When α-Mg2V2O7 (P21/c) (-2% uniaxial strain along [010]) is calculated with PET-OMAD-S (machine-learned potential), the V/N is 11.6 Å^3/atom. Measurements on unstrained Mg2V2O7 (P21/c) find a volume of 11.74 Å³/atom (diffraction).